First-principles data

wurtzite SiGe (P63mc); WC; energy difference ΔE with respect to the zincblende phase: 11.48 meV per atom
TaW2VP4 (C2, monoclinic); SevenNet-0 (machine-learned potential); lowest q = 0 optical phonon frequency ν_opt (minus sign if imaginary): 62.30 cm^-1
Sc2HfZrN2O4 (C2, monoclinic); MS1; average electron effective mass: 0.61 m0
LaCu2Al3 (P6/mmm, hexagonal); PBEsol; E_form: -0.45 eV/atom
HgZnS2 (Pna21), +2% biaxial strain in the (001) plane; Stillinger-Weber (force field); total energy per atom referenced to zero strain: 5.558 meV per atom; mean in-plane normal stress in the tension-positive convention: 2.046 GPa
TiCuAl2 (R3m, rhombohedral); HISS; volume per atom: 14.9 A^3/atom
CaWSe4 (I41/a, tetragonal); M08-HX; theoretical bandgap energy: 3.36 eV
SnGe3Pb6 (I-4m2, tetragonal); MACE-MPA-0 (machine-learned potential) (remark: without LO-TO splitting); ω_max(Γ): 156 cm^-1
La4S2TeSeH4 (C2/m), +0.75% biaxial strain in the (010) plane; r2SCAN; longest center-to-vertex distance in the S coordination polyhedron: 3.103 Å; out-of-plane strain normal to (010): -0.414 %
AuAlSe2 (C2/m, monoclinic); r2SCAN; volume per atom: 23.0 A^3/atom
Cs2Y2S3Te (P3m1, trigonal); MACE-MPA-0 (machine-learned potential) (remark: without LO-TO splitting); ω_max(Γ): 275 cm^-1
solid hydrogen peroxide (HO), at 2 GPa; DD-RSH-CAM; theoretical bandgap energy: 11.07 eV
Mg2PbSnS4 (P2/m); PBEsol (remark: doubtful); low-frequency dielectric constant: 49.9
α-KrF2 (I4/mmm), at 8 GPa; HSE06+D3; theoretical min. direct gap: 5.237 eV
BeO (P63/m, hexagonal), at 3 GPa; DD-r2SCANH; theoretical min. direct gap: 10.41 eV [experimental value: BeO (wurtzite, P63mc) at ambient pressure: band gap = 10.6 eV]
CoRuAu2 (I-4m2, tetragonal), on the lattice of RuRhAu2; PBEsol+DMFT; largest long-lived d-shell local moment in the paramagnetic state: 1.665 Bohr magnetons; highest instantaneous on-site magnetic moment of the d electrons: 1.915 Bohr magnetons; quasiparticle mass enhancement factor m*/m_b: 3.857
ScHf2Pt3 (P4/mmm); TM; E_form: -0.98 eV/atom
Na2YScSe4 (P2/m, monoclinic); PBEsol; E_form: -1.65 eV/atom
zincblende SnGe, at 0.5 GPa; HSE06; density of states within about 0.2 eV of the Fermi energy: 0.005 states/eV per atom
Ba2ZnH6 (P-3m1); revTPSS; average electron effective mass: 0.38 m0
YLu3Co4C4 (I-42m, tetragonal); HSE06 (remark: doubtful); E_form: -0.38 eV/atom
Sc4RhPd3 (P4/mmm, tetragonal); HSE06 (remark: doubtful); density of states within about 0.2 eV of the Fermi energy: 0.430 states/eV per atom
CdZn4Se4Te (R3m), +0.8% biaxial strain in the (11-20) plane; SOGGA; total energy per atom referenced to zero strain: 0.807 meV per atom; mean in-plane normal stress in the tension-positive convention: 0.810 GPa
TiAlCo2 (P4/mmm, tetragonal); MS2; net spin moment: 0.26 μ_B/atom [experimental value: TiAlCo2 (Fm-3m): saturation moment per atom = 0.1875 μB (5 K, SQUID magnetometry)]